Calculated properties

[G₀W₀@HSE06] α-CsPbCl3, on the r2SCAN+rVV10 structure: calculated E_g = 3.94 eV
[vdW-DF-cx] ilmenite NiTiO3 (R-3, rhombohedral): E_form = -2.19 eV/atom; vs measured: formation enthalpy = -1202.4 kJ/mol (298 K)
[optB86b-vdW] GdRh2Si2 (I4/mmm, tetragonal): V/N = 16.4 A^3/atom
[vdW-DF3-opt2] chalcopyrite AgAlSe2: V/N = 24.6 A^3/atom; vs measured: volume = 23.83 Å³/atom (diffraction)